With r2SCAN, we obtain for MgBi4O8 (space group P-1) a directionally averaged hole effective mass (harmonic mean) of 1.232 m_e and an optical transition energy (median) of 5.321 eV.
Calculations on ScRhAuSn (space group I-4m2) with r2SCAN yield a density of electronic states g(E) within roughly 0.2 eV on either side of the Fermi level of 0.548 states/eV per atom and an average Fermi velocity of 3.936 10⁵ m/s.
With PBEsol+SOC, we obtain for Ba2CdOsO6 (space group Fm-3m) a magnetic moment per atom of 0.17 μ_B/atom.
Calculations on PtAu5 (space group P2/m) with r2SCAN yield a density of electronic states g(E) within roughly 0.2 eV on either side of the Fermi level of 0.301 states/eV per atom.
Calculations on Sc5Ag4Sn (space group P4/mmm) with HSE06 yield a B_0 of 82 GPa.
Calculations on AgAuGa2Se4 (space group I-4) (+2.25% axial strain in the [100] direction) with r2SCAN (remark: doubtful: this method may have relaxed the cell to another structure than the given one) yield a calculated smallest direct gap of 0.738 eV.
With BEEF-vdW, we obtain for AgGa6Sn (space group Amm2) (remark: doubtful: it includes the strain energy of another functional's geometry) a relative energy vs. P4/mmm ordering of 0.874 meV/atom.
With r2SCAN, we obtain for MoWTl2O8 (space group Cmmm) an average volume per atom of 13.2 Å^3/atom.
Calculations on Ba2PbZr3O9 (space group C2) (+1.2% biaxial strain in the (100) plane) with r2SCAN (remark: doubtful) yield a directionally averaged hole effective mass (harmonic mean) of 1.472 m_e.
With PBEsol, we obtain for Ag2InSeS2 (space group Cc) (biaxially strained by +1% in the (001) plane) a calculated band gap of 0.00 eV.
Calculations on In2AlN2Sb (space group P-3m1) with PET-OMat-S (machine-learned potential) yield a B_0 of 94 GPa.
With PET-OMat-S (machine-learned potential), we obtain for NbRh2 (space group Fd-3m) (on the lattice of NbCo2) a B_0 of 597 GPa.
With MN12-SX, we obtain for C6H6 (space group Pbca) (+2.25% biaxial strain in the (010) plane) a calculated band gap of 5.22 eV. When unstrained C6H6 (Pbca) is measured, the optical gap is 4.7 eV (lowest singlet exciton).
With SevenNet-l3i5 (machine-learned potential), we obtain for a nanosheet of NaC12 a ΔE_f of -0.12 eV/atom.
With PBEsol+D3(BJ), we obtain for MgAs2O6 (space group P-31m) a calculated smallest direct gap of 3.570 eV.
Calculations on MgHfPb2O6 (space group F-43m) with r2SCAN yield a ΔE_f of -1.92 eV/atom.
Calculations on TbInS2 (space group R-3m) with MACE-MPA-0 (machine-learned potential) yield an elastic constant C44 of 14.79 GPa, a ν_H of 0.243, a longitudinal wave speed c_L in a polycrystal of 3.460 km/s, a transverse elastic wave velocity in the polycrystal of 2.017 km/s and an elastic Debye temperature θ_D of 223.4 K.
Calculations on SnAl2O4 (space group Cmcm) with PBEsol+D3 yield a calculated smallest direct gap of 1.943 eV.
With MS-B86bl, we obtain for CdSnF6 (space group R-3) an average volume per atom of 17.6 Å^3/atom. Experiment gives it a volume of 15.06 Å³/atom (diffraction).
With r2SCAN, we obtain for TiFeGa (space group I4mm) (remark: doubtful) a longitudinal wave speed c_L in a polycrystal of 5.630 km/s, a transverse elastic wave velocity in the polycrystal of 3.176 km/s and an elastic Debye temperature θ_D of 436.9 K.
Calculations on Ta3O8 (space group Pmma) ([010] axis strained by +1.5%, remaining dimensions unchanged) with HSEsol yield a density of electronic states g(E) within roughly 0.4 eV on either side of the Fermi level of 0.322 states/eV per atom, a strain energy per atom of 5.992 meV/atom and an axial stress under uniaxial loading (tensile positive) of 9.513 GPa.
Calculations on Pt2PdNiSi4 (space group Pm) with PBEsol yield an average volume per atom of 14.1 Å^3/atom.
Calculations on ReRu4Co3 (space group Cmm2) (at 1.5 GPa) with PBEsol yield an average volume per atom of 12.3 Å^3/atom.
Calculations on Cu3Ni (space group P63/mmc) (cell parameters taken from Cu3Al) with r2SCAN yield a density of electronic states g(E) within roughly 0.2 eV on either side of the Fermi level of 0.493 states/eV per atom.
Calculations on ZnNiO2 (space group Pmmm) with PBEsol yield an a of 2.960 Å, a b of 2.967 Å, a lattice constant c of 4.197 Å, a crystallographic density D_x of 7.030 g cm⁻³ and an average nearest-neighbor distance of 2.096 Å.
Calculations on CaCdV2O7 (space group C2) with PBEsol yield an average volume per atom of 14.2 Å^3/atom.
Calculations on PbZnTe2 (space group I-42d) with PBEsol yield a calculated smallest direct gap of 1.141 eV.
Calculations on PdPtNiSi3 (space group Pmm2) with mBEEF yield an average volume per atom of 14.1 Å^3/atom.
Calculations on InAl3P4 (space group P-4m2) with r2SCAN+rVV10 yield a directionally averaged hole effective mass (harmonic mean) of 0.339 m_e.
Calculations on Hf3Rh2AuAl3 (space group P-62m) with SevenNet-0 (machine-learned potential) (remark: doubtful: it relaxed to a cell whose proportions differ from the given one's by over 8%) yield an elastic constant C44 of 43.52 GPa, a ν_H of 0.400, a longitudinal wave speed c_L in a polycrystal of 4.293 km/s, a transverse elastic wave velocity in the polycrystal of 1.755 km/s and an elastic Debye temperature θ_D of 228.5 K.
With SevenNet-l3i5 (machine-learned potential), we obtain for TiAu2Zn (space group P4/mmm) (cell parameters taken from TiAu2Al) (remark: doubtful: it relaxed to a cell whose proportions differ from the given one's by over 8%; without LO-TO splitting) a maximum zone-center phonon frequency (no LO-TO splitting) of 235 cm⁻¹.
Calculations on TiGeO4 (space group I-4m2) with r2SCAN yield an average volume per atom of 11.0 Å^3/atom.